Computed values

ordered Mo<sub>0.5</sub>W<sub>0.5</sub>C in P-3m1, #164 was studied in r2SCAN meta-GGA, where its DOS within ~0.2 eV of E<sub>F</sub> equals 0.321 states/eV per atom and its mean magnitude of the group velocity on the Fermi surface equals 3.682 10⁵ m/s.
GeTaW in P3m1, #156 was studied in DFT (PBEsol), where its DOS within ~0.2 eV of E<sub>F</sub> equals 0.576 states/eV per atom, its mean magnitude of the group velocity on the Fermi surface equals 4.507 10⁵ m/s, its modulus of rigidity (Hill average) equals 64.92 GPa, its aggregate Young's modulus Y (VRH) equals 173.8 GPa, its C<sub>11</sub> equals 251.7 GPa and its C<sub>12</sub> equals 110.9 GPa.
Nb<sub>2</sub>W<sub>3</sub> in R-3m, #166 was studied in DFT (PBEsol), where its DOS within ~0.2 eV of E<sub>F</sub> equals 0.467 states/eV per atom, its modulus of rigidity (Hill average) equals 103.7 GPa, its aggregate Young's modulus Y (VRH) equals 274.9 GPa, its C<sub>11</sub> equals 399.4 GPa, its C<sub>12</sub> equals 187.6 GPa and its C<sub>13</sub> equals 204.4 GPa.
Within AM05, Ag in Fm-3m (at 4.5 GPa) (remark: doubtful) is found to have a DOS within ~0.2 eV of E<sub>F</sub> of 0.257 states/eV per atom.
B2 AlNi in Pm-3m, #221 (at p = 7.5 GPa) was studied in r2SCAN meta-GGA, where its DOS within ~0.2 eV of E<sub>F</sub> equals 0.386 states/eV per atom and its mean magnitude of the group velocity on the Fermi surface equals 7.711 10⁵ m/s.
NiPtSi<sub>4</sub> in R-3m, #166 was studied in DFT-LDA, where its DOS within ~0.2 eV of E<sub>F</sub> equals 0.327 states/eV per atom.
Within r2SCAN meta-GGA, Li in Im-3m, #229 (at p = 1 GPa) is found to have a DOS within ~0.2 eV of E<sub>F</sub> of 0.429 states/eV per atom, a mean magnitude of the group velocity on the Fermi surface of 9.267 10⁵ m/s, a ħω_p (directional average) of 7.119 eV and a direction-averaged ρλ of 9.239 10⁻¹⁶ Ω m². Measurements on Li (Im-3m) at ambient pressure find a plasma energy of 6.4 eV (by fitting optical data).
Within DFT (PBEsol), CHf<sub>2</sub>N in R-3m, #166 is found to have a DOS within ~0.2 eV of E<sub>F</sub> of 0.226 states/eV per atom, a mean magnitude of the group velocity on the Fermi surface of 9.048 10⁵ m/s, a ħω_p (directional average) of 6.872 eV, a bare in-plane plasma frequency ω<sub>p</sub>,ab of 6.937 eV, a ħω_p,c of 6.741 eV and a direction-averaged ρλ of 10.22 10⁻¹⁶ Ω m².
Within r2SCAN meta-GGA, ordered Hf<sub>0.5</sub>Zr<sub>0.5</sub>N in R3m, #160 is found to have a DOS within ~0.2 eV of E<sub>F</sub> of 0.309 states/eV per atom, a mean magnitude of the group velocity on the Fermi surface of 6.811 10⁵ m/s, a ħω_p (directional average) of 5.285 eV, a bare in-plane plasma frequency ω<sub>p</sub>,ab of 5.309 eV, a ħω_p,c of 5.235 eV and a direction-averaged ρλ of 12.75 10⁻¹⁶ Ω m².
Within SCAN, AgNi<sub>2</sub>Sn in Fm-3m, #225 is found to have a DOS within ~0.2 eV of E<sub>F</sub> of 0.528 states/eV per atom and a mean magnitude of the group velocity on the Fermi surface of 6.598 10⁵ m/s.
Within DFT (PBE), rock salt SY is found to have a DOS within ~0.2 eV of E<sub>F</sub> of 0.460 states/eV per atom, a mean magnitude of the group velocity on the Fermi surface of 8.638 10⁵ m/s, a ħω_p (directional average) of 6.742 eV and a direction-averaged ρλ of 9.993 10⁻¹⁶ Ω m².
Within DFT-LDA, shandite-type Ni<sub>3</sub>S<sub>2</sub>Sn<sub>2</sub> in R-3m, #166 (ε_[0001] = +2.4%, uniaxial) is found to have a DOS within ~0.2 eV of E<sub>F</sub> of 0.553 states/eV per atom, a ΔE vs. the undeformed cell of 4.021 meV atom⁻¹ and a uniaxial stress (tension positive) of 3.176 GPa.